Simulation summary

r2SCAN meta-GGA run on Bi2FeAlO6 in R3, (0001) biaxial strain, ε = +1% (remark: not the ground state) finished: lattice constant a = 5.538 Å, lattice constant c = 13.57 Å, density = 8.248 g/cm³, mean distance to the nearest neighbour = 1.994 Å, shortest distance from Al to its first shell of neighbours = 1.886 Å, longest distance from Al to its first shell of neighbours = 1.991 Å
r2SCAN meta-GGA run on Sc3Co2Ge3 in Cmcm, -1% biaxial strain in the (001) plane finished: lattice constant a = 3.969 Å, lattice constant b = 9.752 Å, lattice constant c = 13.33 Å, density = 6.057 g/cm³, mean distance to the nearest neighbour = 2.501 Å, shortest distance from Ge to its first shell of neighbours = 2.295 Å; vs experiment: Sc3Co2Ge3 (Cmcm): a = 4.078, b = 9.93, c = 13.243 Å (diffraction, on the paper's own axes)
DFT (PBE) run on CdZnS2 in P-4m2 finished: lattice constant a = 3.999 Å, lattice constant c = 5.746 Å, density = 4.370 g/cm³, mean distance to the nearest neighbour = 2.422 Å, shortest distance from Cd to its first shell of neighbours = 2.551 Å, longest distance from Cd to its first shell of neighbours = 2.551 Å
DFT (PBEsol) run on ordered Sn0.5Si0.5O2 in Cmmm, (010) biaxial strain, ε = +2.4% finished: lattice constant a = 6.429 Å, lattice constant b = 6.402 Å, lattice constant c = 3.027 Å, density = 5.618 g/cm³, mean distance to the nearest neighbour = 1.881 Å, shortest distance from O to its first shell of neighbours = 1.814 Å
DFT (PBE) run on ScGaO3 in R3c, at 7.5 GPa finished: lattice constant a = 5.162 Å, lattice constant c = 13.66 Å, density = 5.142 g/cm³, mean distance to the nearest neighbour = 1.955 Å, shortest distance from Sc to its first shell of neighbours = 2.047 Å, longest distance from Sc to its first shell of neighbours = 2.169 Å
DFT (PBEsol) run on FePtNi2 in Pmma, +1.2% uniaxial strain along [100] finished: lattice constant a = 5.298 Å, lattice constant b = 3.519 Å, lattice constant c = 5.157 Å, density = 12.72 g/cm³, mean distance to the nearest neighbour = 2.463 Å, shortest distance from Fe to its first shell of neighbours = 2.388 Å
DFT (PBEsol) run on SrCaMg4 in P63mc finished: lattice constant a = 6.310 Å, lattice constant c = 10.10 Å, density = 2.146 g/cm³, mean distance to the nearest neighbour = 3.286 Å
DFT (PBEsol) run on Cd2ZnTe3 in Cmc21, (010) biaxial strain, ε = +1% finished: lattice constant a = 4.513 Å, lattice constant b = 23.12 Å, lattice constant c = 7.439 Å, density = 5.759 g/cm³, mean distance to the nearest neighbour = 2.700 Å, shortest distance from Zn to its first shell of neighbours = 2.628 Å
DFT (PBEsol) run on ordered Sn0.5Ge0.5 in I-4m2 finished: lattice constant a = 5.426 Å, lattice constant c = 3.058 Å, density = 7.058 g/cm³, mean distance to the nearest neighbour = 2.819 Å
PBE+D3(BJ) run on BiSb3SeTe5 in Cm finished: lattice constant a = 19.94 Å, lattice constant b = 4.258 Å, lattice constant c = 7.384 Å, density = 6.893 g/cm³, mean distance to the nearest neighbour = 2.974 Å, β of the conventional cell = 97.08 °
r2SCAN meta-GGA run on Ag3In in P-3m1 finished: lattice constant a = 3.027 Å, lattice constant c = 9.514 Å, density = 9.643 g/cm³, mean distance to the nearest neighbour = 2.917 Å, shortest distance from In to its first shell of neighbours = 3.022 Å, longest distance from In to its first shell of neighbours = 3.027 Å
r2SCAN meta-GGA run on AlI3, 2D sheet finished: lattice constant a = 7.009 Å, mean distance to the nearest neighbour = 2.764 Å, height between the outermost atoms = 3.180 Å, shortest distance from I to its first shell of neighbours = 2.764 Å, longest distance from I to its first shell of neighbours = 2.764 Å